DFT results

[r²SCAN] tetragonal TiTaAl2 (101) (I4/mmm): work function = 3.8 eV
[r²SCAN] In7Ga8Al16IrO48 (P1): net magnetic moment = 0.0 μB/atom
[r²SCAN] RuIr2B2 (P63/mmc), (10-11) surface: work function = 5.2 eV
[r2SCAN+U] monoclinic Ni16Si7PoO32 (Cm): volume = 10 Å³/atom
[r²SCAN] cubic Ca3PbS4 (I-43m): volume = 24 Å³/atom
[r2SCAN+rVV10] hexagonal In4Se3S (P63mc): shear modulus = 16 GPa, Young's modulus = 40 GPa
[r²SCAN] UNbC2 (R-3m): formation energy = -0.5 eV/atom
[r²SCAN] tetragonal Ir2Au4Be3 (001) (I4/mmm): adsorption energy of whole H2O in r2SCAN = -0.23 eV
[r²SCAN] tetragonal YPaAs2 (I41/amd): formation energy = -1.5 eV/atom
[r²SCAN] tetragonal SmAu2Si2 (I4/mmm): density = 10.66 g/cm³, energy above competing phases = -17 meV/atom, states at Fermi level = 0.24 per eV per atom
[r²SCAN] cubic silicon dioxide (Im-3m): volume = 20 Å³/atom; vs lab value: SiO2 (P3221): volume 13.03 Å³/atom (diffraction)
[r²SCAN] LaNbNi2Si2 (P-6m2): net magnetic moment = 0.0 μB/atom